Simulation summary

Task: estimate the PBE result for a nanosheet of Se₂W (remark: without LO-TO splitting).
Answer: maximum zone-center phonon frequency (no LO-TO splitting) 300 cm⁻¹

Q: What does PBE give for Si₃Sn [P3m1] (constrained to the GeSi₃ lattice) (remark: without LO-TO splitting)?
A: The maximum zone-center phonon frequency (no LO-TO splitting) is 515 cm⁻¹.

Q: What does PET-OMAD-S (machine-learned potential) give for B2 MgLa [Pm-3m] (remark: without LO-TO splitting)?
A: The maximum zone-center phonon frequency (no LO-TO splitting) is 192 cm⁻¹.

Task: estimate the MACE-MPA-0 (machine-learned potential) result for GaIn₃Se₄ [I4̄2m] (remark: without LO-TO splitting).
Answer: maximum zone-center phonon frequency (no LO-TO splitting) 238 cm⁻¹

Q: What does PBE give for GaBAs2 [R3m] (remark: without LO-TO splitting)?
A: The maximum zone-center phonon frequency (no LO-TO splitting) is 624 cm⁻¹.

Task: estimate the MACE-MPA-0 (machine-learned potential) result for GdScSi₄ [I4̄m2] (remark: without LO-TO splitting).
Answer: maximum zone-center phonon frequency (no LO-TO splitting) 467 cm⁻¹

Q: What does PBE+D3(BJ) give for 3R-WS2 [R3m] (at 1.5 GPa) (remark: without LO-TO splitting)?
A: The maximum zone-center phonon frequency (no LO-TO splitting) is 434 cm⁻¹.
In experiments on WS2 (P63/mmc) at ambient pressure, the highest zone-centre phonon is 438.3 cm⁻¹ (powder, 300 K, infrared reflectance).

Task: estimate the Stillinger-Weber (force field) result for Cd2Zn3S3Se2 [R3m] (remark: without LO-TO splitting).
Answer: maximum zone-center phonon frequency (no LO-TO splitting) 446 cm⁻¹